First-principles data

Formula & Space group & Case & Functional & Remark & Result & expt. \\
\hline
BaPbZr2O6 & #38 & at 3 GPa & PBE & - & hole mass (harmonic mean over directions) 1.635 m_e & - \\
InAl3O6 & #8 & (001) plane strained biaxially by -1.6% & PBEsol & doubtful & hole mass (harmonic mean over directions) 2.392 m_e & - \\
GeSi9 & #160 & - & PBE & - & hole mass (harmonic mean over directions) 0.207 m_e & - \\
Si2GeO6 & #5 & (001) plane strained biaxially by +2.25% & PBE & doubtful & hole mass (harmonic mean over directions) 3.284 m_e & - \\
Sc2TiSiO7 & #8 & under uniaxial strain of +1% in the [100] direction, other dimensions fixed & PBEsol & doubtful & hole mass (harmonic mean over directions) 5.069 m_e & - \\
AlB2N3 & Fmm2 & - & r2SCAN & - & hole mass (harmonic mean over directions) 1.108 m_e & - \\
TiO2 & #136 & keeping the SnO2 lattice & PBEsol & - & hole mass (harmonic mean over directions) 2.548 m_e; shear modulus (Hill average) 73.78 GPa; Young's modulus (Hill average) 172.9 GPa; elastic constant C11 134.3 GPa; elastic constant C12 21.60 GPa & unstrained TiO2 (P42/mnm): Young's modulus 285.1 GPa (Hill average of measured elastic constants); unstrained TiO2 (anatase, I41/amd): hole mass 0.8 m_e (298 K); unstrained TiO2 (rutile, P42/mnm): shear modulus 112.4 GPa (ultrasonic), C11 270.1 GPa, C12 176 GPa (single crystal, 293 K) \\
Ba3Hf2SnO9 & #123 & - & r2SCAN & - & hole mass (harmonic mean over directions) 1.346 m_e & - \\
Sr3AlAs3 & Cmce & -4.5% uniaxial strain along [100], other dimensions held & PBE & - & hole mass (harmonic mean over directions) 0.443 m_e; energy relative to the unstrained cell 16.54 meV/atom; uniaxial stress, positive in tension -4.257 GPa & - \\
ScAlGa2O6 & #8 & - & PBE & doubtful & hole mass (harmonic mean over directions) 2.432 m_e & - \\
W3MoS7Se & #156 & uniaxial [1-100] strain of -1% & PBE+D3(BJ) & - & hole mass (harmonic mean over directions) 0.875 m_e; energy relative to the unstrained cell 1.357 meV/atom; uniaxial stress, positive in tension -2.361 GPa & - \\
B5AlP4As2 & #8 & - & PBE & - & hole mass (harmonic mean over directions) 0.256 m_e & - \\
Sn2SSe & #31 & - & r2SCAN & - & hole mass (harmonic mean over directions) 0.247 m_e & - \\
Ca2TiSnO6 & #123 & at 9 GPa & GLLB-SC & doubtful & hole mass (harmonic mean over directions) 1.042 m_e & - \\
SrPbZr2O6 & #123 & - & SCAN & doubtful & hole mass (harmonic mean over directions) 1.626 m_e & - \\
K2RbBiCl6 & #225 & at 4.5 GPa & PBEsol & - & hole mass (harmonic mean over directions) 0.628 m_e & - \\
In3AlP3As & P3m1 & - & GLLB-SC & - & hole mass (harmonic mean over directions) 0.222 m_e & - \\
KNaMgF4 & #107 & (001)-plane biaxial strain: -3.6%, cell clamped out of plane & revPBE+D3(BJ) & doubtful & hole mass (harmonic mean over directions) 3.855 m_e & - \\
MgZnGe2O6 & #146 & uniaxial [11-20] strain of +1.2% & mBJ & - & hole mass (harmonic mean over directions) 2.277 m_e & - \\
tausonite (SrTiO3) & - & - & LDA & doubtful & hole mass (harmonic mean over directions) 1.259 m_e & - \\
MgTiO3 & #8 & - & LDA & doubtful & hole mass (harmonic mean over directions) 1.990 m_e & - \\
Ti3N2O3 & #36 & (001)-plane biaxial strain: +2.4%, cell clamped out of plane & AM05 & - & hole mass (harmonic mean over directions) 1.881 m_e & - \\
K2NaAlF6 & Fm-3m & - & PBE & doubtful & hole mass (harmonic mean over directions) 3.973 m_e & - \\
Pb2SnTiS6 & Amm2 & - & PBEsol & doubtful & hole mass (harmonic mean over directions) 1.371 m_e & - \\